Simulation summary

At the DFT (LDA) level, the (100) facet of SnSi<sub>2</sub> (space group I-4m2, no. 119) (hydrogen-terminated film, 6.1 Å thick) shows an ionization potential (IP) of 4.7 eV.
At the PBE+D4 level, the (11-20) surface of CdHgZn2S4 (space group P3m1) (10.0 Å film) shows an ionization potential (IP) of 5.9 eV.
According to DFT (LDA), hcp Mg (space group P6<sub>3</sub>/mmc, no. 194) (remark: doubtful: the k-mesh, or the interpolation on it, may be too coarse) has a near-Fermi-level density of states (DOS, window half-width ≈ 0.2 eV) of 0.431 states/eV per atom.
According to revPBE, a neutral W monovacancy (site 3 of 3) in ordered W<sub>0.75</sub>Mo<sub>0.25</sub>O<sub>3</sub> (space group P4mm, no. 99) (32-atom supercell) (remark: doubtful: the moment doesn't fit the electron count, so bands are partly filled on this k-mesh) has a cell spin magnetic moment of 5.807 μ_B and a largest single-site spin moment (m<sub>max</sub>) of 0.887 μ_B.
According to HSE06@PBE, BiSbSTe2 (space group R3m) has a calculated energy band gap of 0.2 eV.
At the PBE+D3(BJ) level, a nanosheet of β-InSe (1 ML) shows a cleaving energy of 0.3 J/m².
According to DFT-PBEsol, the (010) facet of CoNiB (space group Ima2, no. 46) (4.9 Å slab) has a mean NN distance of 1.972 Å, a film thickness measured between the outermost atomic centers of 3.937 Å and a closest atom–atom distance of 1.951 Å.
According to DFT-PBE, the (001) facet of orthorhombic CaSnO<sub>3</sub> (11.2 Å slab) has a calculated minimum vertical band gap of 1.443 eV.
According to r2SCAN+D3(BJ), SrMgSe<sub>2</sub> (space group P4/mmm, no. 123) has a V/N of 26 Å3/atom.
According to PET-OMat-S (machine-learned potential), beta-Sn<sub>3</sub>N<sub>4</sub> has a single-crystal elastic constant C44 of 20.22 GPa, a ν (Hill average) of 0.376, a H<sub>V</sub> (empirical estimate) of 4.481 GPa, a speed of sound (longitudinal, polycrystalline) of 5.113 km/s, a transverse elastic wave velocity in the polycrystal of 2.281 km/s and a θ<sub>D</sub> from elastic constants of 297.2 K. Experiment gives Sn3N4 (Fd-3m) a Vickers hardness of 11 GPa (load 1 N).
At the MS2 level, the (110) surface of β-brass (CuZn) (space group Pm-3m) (12.3 Å film) (remark: doubtful: it includes the strain energy of another functional's geometry) shows an E<sub>surf</sub> of 1.5 J/m².
According to LAK, Ti<sub>2</sub>WMoSi<sub>4</sub> (space group Pmm2, no. 25) (remark: doubtful: it includes the strain energy of another functional's geometry) has a ΔE<sub>f</sub> of -0.2 eV atom⁻¹.